DFT results

When sellaite (MgF$_2$) ((001) biaxial strain, ε = -0.8%) is calculated with DFT (PBE), the theoretical band gap is 6.9 eV. Experiment gives unstrained MgF2 (P42/mnm) a band gap of 12.2 eV.

When niobium molybdenum selenide (NbMoSe$_4$) in Cm ([100] axis strained uniaxially by +0.75%) is calculated with rev-vdW-DF2, the theoretical band gap is 0.0 eV.

When Ruddlesden-Popper Sr2ZrO4 in I4/mmm (+1% uniaxial strain along [110]) is calculated with HSE06@PBE, the theoretical band gap is 5.1 eV.

When Gd2Sn2O7 in Fd-3m (-4.5% biaxial strain in the (001) plane, other dimensions held) is calculated with DFT (PBE), the theoretical band gap is 3.1 eV. Experiment gives unstrained Gd2Sn2O7 (Fd-3m) a band gap of 4.9 eV (experimental value quoted from Pei et al.).

When GeSi$_3$C$_3$Sn in Pm ([001] axis strained uniaxially by -0.75%) is calculated with r2SCAN meta-GGA, the theoretical band gap is 0.0 eV.

We ran TPSS on cubic perovskite CaCsBr$_3$ (at 6 GPa) and found that its theoretical band gap is 4.8 eV.

We ran PBE0 on HfZrO4 in Pmmn and found that its theoretical band gap is 6.7 eV.

We ran r2SCAN meta-GGA on indium gallium aluminum oxide (In$_2$GaAlO$_6$) in Cm ((001) biaxial strain, ε = +2%) and found that its theoretical band gap is 2.0 eV.

We ran DFT (PBEsol) on lanthanum yttrium oxide (LaYO$_3$) in C2/m ((001) biaxial strain, ε = -1%) and found that its theoretical band gap is 3.9 eV.

We ran rSCAN on FeTeSe in Pmn2$_1$ (uniaxial ε_[010] = +1.5%, ε$_⊥$ = 0) and found that its theoretical band gap is 0.5 eV.

We ran DFT-LDA on hafnium titanium oxide (Hf$_2$TiO$_6$) in P$\bar{3}$m1 and found that its theoretical band gap is 1.8 eV.

When tantalum niobium vanadium nitride (TaNb$_3$V$_2$N$_6$) in P3m1 ((0001) biaxial strain, ε = +0.75%) is calculated with r2SCAN meta-GGA, the theoretical band gap is 0.0 eV.

We ran HSE06 hybrid DFT on lead indium tantalum oxide (Pb$_2$InTaO$_6$) in Pmm2 and found that its theoretical band gap is 3.6 eV.

We ran LDA (VWN) on Pt$_3$Fe intermetallic in P4/mmm and found that its theoretical band gap is 0.0 eV.

When CeGeO$_4$ in C2/c (fixed CeHfO$_4$ cell) is calculated with HSE03, the theoretical band gap is 2.6 eV.

We ran DFT-LDA on 2H-CuScO2 in P63/mmc and found that its theoretical band gap is 2.3 eV. In experiments on CuScO2 (phase not stated), the band gap is 3.5 eV.

When gallium phosphide (GaP) in R$\bar{3}$m is calculated with HSE06@PBE, the theoretical band gap is 1.5 eV. When GaP (phase not stated) is measured, the band gap is 2.26 eV (indirect, p-type).

When indium gallium aluminum nitride (In$_2$Ga$_3$AlN$_6$) in Cm is calculated with DFT (PBE), the theoretical band gap is 1.0 eV.

We ran DFT (PBE) on Hg4ZnS5 in I-4m2 and found that its theoretical band gap is 0.0 eV.

When manganese nickel fluoride (MnNiF$_4$) in Cmmm is calculated with DFT (PBEsol), the theoretical band gap is 0.5 eV.

When cubic PbCsF$_3$ in Pm$\bar{3}$m ((001) biaxial strain, ε = +1.5%) is calculated with HSE06@PBE, the theoretical band gap is 3.7 eV.

We ran r2SCAN meta-GGA on barium tantalum oxide (BaTaO$_3$) in Pm$\bar{3}$m ((001) plane strained biaxially by -3%, remaining dimensions unchanged) and found that its theoretical band gap is 0.0 eV.

We ran vdW-DF-cx on Ba3ZrSn2O9 in P4/mmm and found that its theoretical band gap is 1.0 eV.

We ran DFT (PBEsol) on Fe6GeSi in P4/mmm (+2% biaxial strain in the (001) plane) and found that its theoretical band gap is 0.0 eV.

We ran DFT (PBEsol) on Cs2BaSnBr5Cl in Amm2 and found that its theoretical band gap is 1.9 eV.

We ran optB88-vdW on K4ZnBiAs in R3m and found that its theoretical band gap is 0.4 eV.

We ran HSE06@PBE on ZrSi$_3$O$_8$ in R3m and found that its theoretical band gap is 6.2 eV.

When AlBN2 in P3m1 is calculated with DFT (PBE), the theoretical band gap is 4.2 eV.

When hexagonal WO3 in P6/mmm (+0.8% uniaxial strain along [0001]) is calculated with HSE06@PBE, the theoretical band gap is 2.2 eV. In experiments on WO3 (hexagonal, P6/mmm), the optical gap is 3.17 eV (nanostructure, hydrothermal nanosheet film grown with 20% ethanol, UV-Vis Tauc plot).

When lithium tantalum niobium oxide (Li$_2$TaNbO$_6$) in R$\bar{3}$ ((0001) plane strained biaxially by -4.5%, remaining dimensions unchanged) is calculated with HSE06@PBE, the theoretical band gap is 5.0 eV.

When Nb$_2$SSe$_3$ in P$\bar{6}$m2 ((0001) plane strained biaxially by +1.5%, remaining dimensions unchanged) is calculated with PBE+D3(BJ), the theoretical band gap is 0.0 eV.

When rhombohedral perovskite NbKO$_3$ is calculated with GW (G0W0@LDA), the theoretical band gap is 3.6 eV.